Simulation summary

DFT-PBEsol predicts that wurtzite aluminum monophosphide (space group P63mc) has a bulk modulus B of 87 GPa. Experimentally, AlP (F-43m) has a bulk modulus of 95 GPa.

PBE+D3(BJ) predicts that trigonal Te (space group P3121) has a bulk modulus B of 36 GPa. Experiment gives it a bulk modulus of 23 GPa (298 K, isothermal).

SevenNet-l3i5 (machine-learned potential) predicts that Y4SbO4Cl (space group C2/m) has a bulk modulus B of 71 GPa.

DFT (LDA) gives GaP (gallium monophosphide) (space group F-43m) (on the lattice of InP) a bulk modulus B of 23 GPa. Measurements on unstrained GaP (zincblende, F-43m) find a bulk modulus of 88.7 GPa.

Stillinger-Weber (force field) predicts that ordered Cd0.875Hg0.125Te (space group Cm) has a bulk modulus B of 43 GPa.

DFT-PBEsol gives Zr3N4 (trizirconium tetranitride) (space group I-43d) a bulk modulus B of 113 GPa. Experimentally, Zr3N4 (cubic (c-Zr3N4), I-43d) has a bulk modulus of 219 GPa.

DFT-PBEsol gives ordered Ga0.5Al0.5N (space group P3m1) a bulk modulus B of 196 GPa.

MACE-MPA-0 (machine-learned potential) gives wurtzite copper monochloride a bulk modulus B of 37 GPa. In experiments on CuCl (F-43m), the bulk modulus is 38.1 GPa (powder, high-pressure neutron diffraction).

MACE-MPA-0 (machine-learned potential) predicts that Sn2ZnCdSb4 (space group Aem2) has a bulk modulus B of 39 GPa.

PET-OMat-S (machine-learned potential) predicts that Zr3Mg (space group Pm-3m) has a bulk modulus B of 71 GPa.

rev-vdW-DF2 predicts that Mo (molybdenum) (space group Im-3m) has a bulk modulus B of 266 GPa. Experimentally, Mo (Im-3m) has a bulk modulus of 272.5 GPa (bcc).

SevenNet-0 (machine-learned potential) gives Sn2GeSiO8 (space group Cmm2) a bulk modulus B of 193 GPa.

MACE-MPA-0 (machine-learned potential) gives GaTiSb (space group Fdd2) a bulk modulus B of 88 GPa.

PBE+D3(BJ) gives 1T-TaSe2 (space group P-3m1) (on the lattice of HfSe2) a bulk modulus B of 22 GPa. Experiment gives unstrained TaSe2 (phase not stated) a bulk modulus of 44 GPa.

PET-OMat-S (machine-learned potential) gives HgCd5Te6 (space group P3m1) a bulk modulus B of 34 GPa.

DFT-PBE predicts that Cd3SSeTe (space group P3m1) has a bulk modulus B of 43 GPa.

PET-OMAD-S (machine-learned potential) gives Ta2Ti3 (space group P3m1) a bulk modulus B of 141 GPa.

r²SCAN+D3(BJ) gives Mg3P2 (trimagnesium diphosphide) (space group P-3m1) a bulk modulus B of 70 GPa.

DFT-r2SCAN predicts that MoTaC2 (space group P4/mmm) has a bulk modulus B of 341 GPa.

PET-OMAD-S (machine-learned potential) predicts that Pb2SiC (space group Cm) has a bulk modulus B of 55 GPa.

PBE+U gives TiSiO4 (space group I-4) a bulk modulus B of 8 GPa.

PBEsol+D3 predicts that Ga2AlSb3 (space group P3m1) has a bulk modulus B of 55 GPa.

PBE+D3(BJ) gives ReSSe (space group P63mc) a bulk modulus B of 56 GPa.

PET-OMAD-S (machine-learned potential) gives GaSr6As5 (space group P63/mcm) a bulk modulus B of 30 GPa.

PET-OMat-S+D3(BJ) (machine-learned potential) gives Al4TeSe2S (space group P3m1) a bulk modulus B of 29 GPa.

PW91 predicts that fluorite-type vanadium dihydride has a bulk modulus B of 181 GPa.

SevenNet-l3i5 (machine-learned potential) gives ordered W0.5Mo0.5N (space group P-3m1) a bulk modulus B of 321 GPa.

PET-OMat-S (machine-learned potential) predicts that FeVSi (space group F-43m) has a bulk modulus B of 176 GPa.

Stillinger-Weber (force field) gives Hg4SSe2Te (space group P3m1) a bulk modulus B of 51 GPa.

GFN1-xTB (tight binding) predicts that ordered GaP0.8As0.2 (space group R3m) has a bulk modulus B of 66 GPa.

Stillinger-Weber (force field) predicts that Zn2Cd2S3Se (space group P3m1) has a bulk modulus B of 71 GPa.

WC gives Ag (metallic silver) (space group Fm-3m) a bulk modulus B of 117 GPa. When it is measured, the bulk modulus is 103.6 GPa (fcc, 298 K).